{"compound": "TlBa2TaO6", "space_group": "I4/m", "method": "HSE06", "calculated band gap [eV]": 3.8}
{"compound": "Ag2GeS3", "space_group": "Cmc21", "method": "HSE06", "calculated band gap [eV]": 1.7, "measured": "band gap 1.98 eV (optical absorption edge)"}